Simulation summary

compound  symmetry  theory  result  experiment
CdCl₂ (cadmium chloride)  R-3m  G0W0@r2SCAN  computed electronic energy gap E_g in the G0W0 approximation 5.94 eV  band gap 6.4 eV (single crystal, near-normal-incidence reflectance)
Li₆Zn₃Ga₂WS₁₂(110) surface  P222  DFT-r2SCAN  surface energy 0.5 J m⁻²  -